{"formula": "CoAl", "sg": "R3̄m", "case": "neutral aluminum-on-cobalt antisite, 32-atom supercell, Co-rich conditions", "xc": "SevenNet-l3i5 (machine-learned potential)", "ΔEf [eV]": 0.91}
{"formula": "SrPbCl₄", "case": "thin film exposing the (112̄0) face, film thickness ~8 Å, {110}-oriented with respect to the parent cubic axes, Hg in place of the outermost Pb", "xc": "PBE0@PBE", "theoretical Eg (direct) [eV]": 4.302}
{"formula": "wolframite InTaO4", "sg": "P2/c", "case": "neutral Ta interstitial, 24-atom cell", "xc": "GGA-PBE", "remark": "doubtful: the moment doesn't fit the electron count, so bands are partly filled on this k-mesh", "total magnetization of the cell [μB]": 0.637, "maximum atom-resolved spin moment [μB]": 0.212}
{"formula": "1T-HfS₂", "xc": "PBE+D3(BJ)", "cell parameter a [Å]": 3.598, "unit-cell edge length c [Å]": 5.756, "density [g/cm^3]": 6.243, "average nearest-neighbor distance [Å]": 2.536, "average distance from Hf to its 6 nearest neighbors [Å]": 2.536, "measured": "a = 3.63, c = 5.854 Å (1T), density = 6.03 g/cm³ (hexagonal, theoretical density)"}
{"formula": "PtNiTe₂", "sg": "R3m", "case": "neutral vacancy on the platinum sublattice, 28-atom simulation cell, with respect to the elemental phases", "xc": "GGA-PBEsol", "ΔEf [eV]": 1.07}
{"formula": "NaTaN₂ (112̄0) surface", "sg": "R3̄m", "case": "7.8 Å thin film", "xc": "GGA-PBEsol", "ionisation energy [eV]": 3.72}
{"formula": "anatase-type ZrO₂ (110) surface", "sg": "I4₁/amd", "case": "7.0 Å thin film", "xc": "HSE06@PBE", "ionisation energy [eV]": 7.06}
{"formula": "SrAu₂O₄", "sg": "I4₁/a", "case": "neutral interstitial oxygen, supercell size: 28 atoms", "xc": "HSE06@PBE", "theoretical max. energy gap near EF [eV]": 3.273, "theoretical E_gap (HOMO-LUMO) [eV]": 3.273}
{"formula": "AuGaTe₂ (112̄0) surface", "sg": "R3m", "case": "9.1 Å thin film", "xc": "GGA-PBE", "average nearest-neighbor distance [Å]": 2.649, "separation of the film's two opposite outermost atomic planes [Å]": 8.101, "minimum nearest-neighbour distance [Å]": 2.615}
{"formula": "Mg₂ZnCd₂O₅", "sg": "Cm", "xc": "GGA-PBEsol", "mean atomic volume [Å3/atom]": 13.4}
{"formula": "W₂MoSi₆ (001) surface", "sg": "C222", "case": "6.6 Å thin film", "xc": "GGA-PBE", "theoretical band gap Eg [eV]": 0.00}
{"formula": "Y₂VPO₈", "sg": "I4̄m2", "xc": "DFT-LDA", "mean atomic volume [Å3/atom]": 12.2}
{"formula": "NbMo2WS3Se5", "sg": "Pm", "xc": "r2SCAN+rVV10", "theoretical band gap Eg [eV]": 0.00}
{"formula": "MgSn₃O₄", "sg": "I4mm", "case": "2D sheet, 2-layer stack", "xc": "r2SCAN+D3(BJ)", "theoretical band gap Eg [eV]": 1.75}
{"formula": "GaAlNP (112̄0) surface", "sg": "P3m1", "case": "7.0 Å thin film", "xc": "DFT-LDA", "remark": "doubtful: it includes the strain energy of another functional's geometry", "surface energy σ [J/m²]": 0.62}
{"formula": "ordered PbS₀.₅Se₀.₅ (101̄0) surface", "sg": "R3̄m", "case": "6.1 Å thin film", "xc": "GGA-PBE", "remark": "doubtful: it includes the strain energy of another functional's geometry", "surface energy σ [J/m²]": 0.40}
{"formula": "anatase HfO2", "sg": "I41/amd", "case": "(110) surface, 4.2 Å film", "xc": "CHGNet 0.3.0 (machine-learned potential)", "surface energy σ [J/m²]": 1.66}
{"formula": "Nb₃WC₄", "sg": "Pm3̄m", "case": "neutral tungsten-on-niobium antisite, 32-atom simulation cell, with respect to the elemental phases", "xc": "DFT-LDA", "remark": "doubtful: it includes the strain energy of another functional's geometry", "ΔEf [eV]": 1.68}
{"formula": "1T-SnSSe", "case": "2D sheet, 2-layer stack", "xc": "r2SCAN+rVV10", "remark": "doubtful", "electron affinity χ [eV]": 5.57}
{"formula": "Al₇P₂As₅", "sg": "R3m", "case": "neutral vacancy on the aluminum sublattice (site 4 of 7), supercell size: 56 atoms", "xc": "AM05", "remark": "doubtful: the moment doesn't fit the electron count, so bands are partly filled on this k-mesh", "total magnetization of the cell [μB]": 1.222, "maximum atom-resolved spin moment [μB]": 0.234}
{"formula": "Cd₃Hg₃Be₅ZnS₁₂", "sg": "P31m", "xc": "GGA-PBE", "mean atomic volume [Å3/atom]": 20.5}
{"formula": "NbSe₂", "sg": "P6₃/mmc", "xc": "DFT-LDA", "DOS near EF (about ±0.2 eV) [states/eV per atom]": 0.852}
{"formula": "Si₄C₃Ge", "sg": "Amm2", "case": "neutral interstitial copper atom, 32-atom simulation cell, with respect to the elemental phases", "xc": "PET-OMAD-S (machine-learned potential)", "ΔEf [eV]": 2.55}
{"formula": "FeNiAs₄", "sg": "R3̄m", "case": "ruthenium substituting for iron, 1 of 4 replaced", "xc": "DFT-LDA", "DOS near EF (about ±0.4 eV) [states/eV per atom]": 0.562}